We ran r²SCAN on BaAu2O4 in I41/a and found that its lowest zone-center optical phonon frequency (negative if imaginary) is 87.75 cm^-1, its average high-frequency dielectric constant is 5.837 and its long-wavelength index of refraction (isotropic average) is 2.416. We ran HSE on SrTlB2O6 in No. 148 and found that its cell volume per atom is 13.0 Å³/atom. When B7N6As in No. 160 is calculated with rSCAN (remark: doubtful: it includes the strain energy of another functional's geometry), the E_f is -0.91 eV/atom. When Li6PO5Br in F-43m is calculated with GGA-PBEsol, the lowest zone-center optical phonon frequency (negative if imaginary) is 88.65 cm^-1. We ran r²SCAN on Sr4Au6GaSi in Fmm2 (remark: doubtful: the cell and its end members may not have kept one structure) and found that its mixing energy relative to Sr2Au3Ga and Sr2Au3Si in the Pmm2 structure is -3.704 meV per atom. We ran r2SCAN+D3(BJ) on Ag2CuAsSe4 in No. 82 and found that its E_f is -0.11 eV/atom. We ran GGA-PBEsol on Cd6TeSe5 in No. 157 and found that its K0 is 50 GPa. When ordered Al0.5In0.5GaNAs in No. 6 (biaxially strained by +4.5% in the (001) plane, cell otherwise fixed) is calculated with r²SCAN, the strain energy is 51.95 meV per atom and the average in-plane stress (σxx + σyy)/2 (tensile > 0) is 9.693 GPa. We ran GGA-PBEsol on Na2In2OSe3 in C2 and found that its K0 is 27 GPa. We ran r²SCAN on BaO in No. 194 (P = 6 GPa) (remark: without LO-TO splitting) and found that its top zone-centre optical mode is 295 cm^-1. Experiment gives BaO (Fm-3m) at ambient pressure a highest zone-centre phonon of 146 cm⁻¹ (infrared TO mode). We ran mBEEF on V3Re in No. 123 and found that its E_f is -0.29 eV/atom. When Sr4AsBiO in No. 107 (cell parameters taken from Sr4PBiO) is calculated with r²SCAN, the mean nearest-neighbour distance is 2.776 Å and the average distance from the As site to its 13 nearest neighbors is 3.542 Å. We ran MS1 on SrSc2O4 in No. 227 and found that its cell volume per atom is 14.5 Å³/atom. We ran MACE-MPA-0 (machine-learned potential) on beta-TeO3 ((11-20)-plane biaxial strain: -4.5%) and found that its cell volume per atom is 11.3 Å³/atom. When unstrained TeO3 (R-3c) is measured, the volume is 11.35 Å³/atom (diffraction). We ran PET-OMat-S (machine-learned potential) on SrAu4Sb in No. 216 (remark: without LO-TO splitting) and found that its top zone-centre optical mode is 166 cm^-1. We ran GGA-PBEsol on MnInCd in No. 47 and found that its mass per unit volume is 7.519 g/cm^3, its mean nearest-neighbour distance is 2.732 Å, its cell length a is 4.629 Å, its length of lattice vector b is 4.633 Å and its average distance from the Cd site to its 6 nearest neighbors is 2.791 Å. When Zr3Au2Cd in No. 123 is calculated with GGA-PBEsol, the E_f is -0.41 eV/atom. We ran r2SCAN+SOC on W3B2 in P4/mbm and found that its E_f is -0.26 eV/atom. When Sr2AuZn in No. 160 is calculated with r²SCAN, the mass per unit volume is 5.216 g/cm^3, the mean nearest-neighbour distance is 2.959 Å, the cell length a is 4.534 Å, the c is 23.48 Å and the average distance from the Au site to its 3 nearest neighbors is 2.617 Å. We ran r²SCAN on K2TlAsCl6 in No. 146 (remark: without LO-TO splitting) and found that its top zone-centre optical mode is 257 cm^-1. When Rb2TeO4 in I4/mmm is calculated with SevenNet-l3i5 (machine-learned potential), the arithmetic mean of the Voigt and Reuss shear moduli is 29.89 GPa, the Hill-averaged Young's modulus is 71.16 GPa, the elastic stiffness c11 is 146.4 GPa, the elastic stiffness c12 is 18.23 GPa, the elastic stiffness c13 is 14.22 GPa and the elastic stiffness c33 is 34.58 GPa. When W2MoS5Se in No. 8 is calculated with optB88-vdW (remark: doubtful: it includes the strain energy of another functional's geometry), the E_f is -0.93 eV/atom. When CdZn4SeTe4 in Imm2 is calculated with vdW-DF3-opt2, the electron band mass is 0.07 mₑ. We ran GGA-PBEsol on HgAs2O6 in No. 162 (remark: without LO-TO splitting) and found that its top zone-centre optical mode is 704 cm^-1.